{"compound": "orthorhombic CSe2", "space_group": "Pbcn", "method": "rev-vdW-DF2", "volume per atom [Å^3/atom]": 29.4}
{"compound": "CrPt5", "space_group": "P4/mmm", "method": "DFT (PBEsol)", "volume per atom [Å^3/atom]": 14.4}
{"compound": "cubic Pt2Nb", "space_group": "Fd-3m", "method": "r2SCAN-L", "volume per atom [Å^3/atom]": 16.8, "observed": "Pt2Nb (Immm): volume 15.60 Å³/atom (diffraction)"}
{"compound": "rhombohedral InGeTe2", "space_group": "R-3m", "method": "DFT (r2SCAN)", "volume per atom [Å^3/atom]": 28.3}
{"compound": "LiMgPdSn-type CoFeCrGe", "system": "under biaxial strain of +0.8% in the (001) plane", "method": "MACE-MPA-0 (machine-learned potential)", "volume per atom [Å^3/atom]": 11.8}
{"compound": "tetragonal Al2Ba2P2O", "space_group": "I4/mmm", "method": "DFT (PBEsol)", "volume per atom [Å^3/atom]": 23.6}
{"compound": "hexagonal ZnLaGe", "space_group": "P6_3/mmc", "method": "WC", "volume per atom [Å^3/atom]": 22.4}
{"compound": "Ti3Ga", "space_group": "Cmcm", "method": "r2SCAN+rVV10", "volume per atom [Å^3/atom]": 16.0, "observed": "Ti3Ga (P63/mmc): volume 16.54 Å³/atom (diffraction)"}